Simulation summary

1. Y3Sc2InN6 [Cm]: SCAN (remark: doubtful: it includes the strain energy of another functional's geometry) heat of formation -1.7 eV/atom
2. SrCaTiSnO<sub>6</sub> [Pmm2]: MACE-MPA-0 (machine-learned potential) lowest ω<sub>opt</sub>(Γ) (< 0 if imaginary) -70.69 1/cm
3. SnSi<sub>7</sub>C<sub>8</sub> [Cm], (001) in-plane biaxial strain of +0.5%: DFT (PBEsol) unit cell dimension a 13.76 Å, unit-cell parameter b 3.153 Å, cell parameter along the c axis 10.43 Å, mass density 3.865 g/cc, average nearest-neighbor distance ⟨d<sub>NN</sub>⟩ 1.897 Å, shortest bond length from Sn to its first coordination sphere 2.089 Å
4. GaSbSeTe<sub>2</sub> [R3m]: PBE+D3(BJ) lowest ω<sub>opt</sub>(Γ) (< 0 if imaginary) 35.05 1/cm
5. CsTlHBr [P4mm]: PBE+rVV10L reciprocal of the direction-averaged inverse hole effective mass 0.754 mₑ
6. Ru2PtNi [P4mm], +2.4% biaxial strain in the (001) plane, other dimensions held: DFT (PBE) density of states within about 0.2 eV of the Fermi energy 1.372 states/eV per atom, mean Fermi velocity ⟨v<sub>F</sub>⟩ 3.377 10⁵ m/s, strain energy E<sub>s</sub> 25.93 meV per atom, mean biaxial stress (tension positive) 12.19 GPa
7. VTiO<sub>3</sub> [Pm-3m], pressurized to 4 GPa: DFT (PBEsol) mean atomic volume 11 Å3/atom
8. WMoN<sub>2</sub> [P3m1], (10-10) in-plane biaxial strain of -1.5%: DFT (PBE) (remark: doubtful: the average over energy may be far from the value at the Fermi level itself, and can even change the other way) density of states within about 0.2 eV of the Fermi energy 0.675 states/eV per atom
9. PtCrO<sub>2</sub> [R-3m]: DFT (PBEsol) (remark: not the ground state) mean Fermi velocity ⟨v<sub>F</sub>⟩ 5.874 10⁵ m/s, largest local spin magnetic moment μ<sub>spin</sub> 2.673 μB
10. TaW<sub>2</sub>Mo<sub>2</sub> [C2/m], (001) in-plane biaxial strain of +0.8%: EAM (force field) mean atomic volume 16 Å3/atom
11. hexagonal delafossite ScCuO<sub>2</sub>, (10-10) in-plane biaxial strain of +2.4%: DFT (PBEsol) theoretical direct band gap 2.274 eV; vs experiment: unstrained ScCuO2 (3-layer polytype, R-3m): optical gap 3.88 eV (powder, UV-vis absorption spectra)
12. LaY<sub>3</sub>Ni<sub>4</sub>Si<sub>4</sub> [P4mm]: DFT (PBE) heat of formation -0.8 eV/atom